MnPdNi₄ in P-1; PBEsol+DMFT; largest paramagnetic-state d-shell local moment at long times 3.622 μ_B; maximum equal-time d-shell moment 3.763 μ_B
ordered In₀.₈Ga₀.₂P₀.₈As₀.₂ (100) in I-4m2, 6.2-Å-thick slab; HSE06; ionization potential (IP) 5.39 eV
SrMg₆Sn₂ in P4/mmm, neutral Sr vacancy defect, supercell of 36 atoms; HSE06; DOS within ~0.4 eV of E_F 0.289 states/eV per atom
ordered Pt₃Ge₁.₅Si₀.₅ in C2/m, Pt-site Pd (next to 3 Ge, 5 Pt and 2 Si), 1 in every 18 substituted; r2SCAN; ΔE_sub -0.08 eV
Sr₂CaAg₆ in P6/mmm; PET-OMAD-S (machine-learned potential); B_0 44 GPa
hexagonal tungsten silicide in P6₂22, Si-site Ge, 1 in every 18 substituted; r2SCAN; cell length a 4.592 Å; lattice parameter c 6.620 Å; average distance from the dopant site to its 10 nearest neighbors 2.645 Å; relative variation of the volume per atom 0.707 %
beta-diuranium trinitride; HSEsol; maximum site-projected spin moment 1.240 μ_B
Na₂In₂SiS₆ in Cc, S-site Se (site 1 of 6), 1 in every 24 substituted; HSE06; cell length a 12.05 Å; lattice constant b 8.002 Å; lattice parameter c 12.39 Å; average distance from the dopant site to its 4 nearest neighbors 2.724 Å; relative variation of the volume per atom 0.847 %
Mg3Pd12Al in P4/mmm; PBEsol+DMFT; largest paramagnetic-state d-shell local moment at long times 0.062 μ_B; maximum equal-time d-shell moment 0.703 μ_B
MgIn₂ (001) in C2/c, 20.6-Å-thick slab; r²SCAN+D3(BJ); DOS within ~0.2 eV of E_F 0.366 states/eV per atom
Ti₃SnC in Pm-3m; MGGAC; DOS within ~0.4 eV of E_F 1.133 states/eV per atom
C38-type manganese aluminum germanide; r2SCAN; DOS within ~0.4 eV of E_F 0.345 states/eV per atom; near-E_F spin polarization 33.79 %; maximum site-projected spin moment 2.599 μ_B; vs measured: ordered moment = 1.4 μB (powder, for Mn, neutron diffraction)
Ca₆HfS₈ in Fm-3m; r2SCAN; aggregate compressional wave velocity V_P 5.842 km s⁻¹; S-wave velocity of the polycrystalline material 3.494 km s⁻¹; θ_D from the mean sound velocity 398.5 K
MnCoPt2Ni2 in P2/m, (001) surface, 12.7 Å film; HISS; calculated E_g 0.00 eV
W₃Si₄ in I4/mmm, Si-site Zn (10-fold site), 5% Zn-doped; PBEsol; DOS within ~0.4 eV of E_F 0.258 states/eV per atom
ZrTiPd in P4/nmm; r²SCAN+rVV10; DOS within ~0.2 eV of E_F 0.780 states/eV per atom
Sc₄Pt₂AgZn in R-3m; r2SCAN; cell volume per atom 18.3 A^3/atom
NaInGe₂O₆ pyroxene, neutral Ge vacancy defect, 40-atom simulation cell, with respect to the elemental phases; r2SCAN; E_form 9.69 eV
orthorhombic BaSi2 in Pnma, Tl substituting for Si (site 3 of 3), 1 in 16; HSE06; cell length a 9.078 Å; lattice constant b 6.795 Å; lattice parameter c 11.59 Å; average distance from the dopant site to its 3 nearest neighbors 2.818 Å; relative variation of the volume per atom 2.001 %
In2Al2BAs5 in R3m, neutral In vacancy (site 1 of 2), 40-atom cell, from the pure elements; HSE06 (remark: doubtful); E_form 2.84 eV
RhCu₈ in I4/mmm; LDA; DOS within ~0.4 eV of E_F 0.462 states/eV per atom
Rb₅RhSeO₂ in P4/mmm; LDA; maximum site-projected spin moment 1.283 μ_B
CsH₂I in Pmmn, I-site Te, 1 in every 8 substituted; r2SCAN; M_tot per cell 0.999 μ_B; maximum site-projected spin moment 0.454 μ_B
Ti₄AlCN₂ in P6₃/mmc, Al-site Pb, 12.5% Pb-doped; r2SCAN; cell length a 3.011 Å; lattice parameter c 23.52 Å; average distance from the dopant site to its 12 nearest neighbors 2.945 Å; relative variation of the volume per atom 0.790 %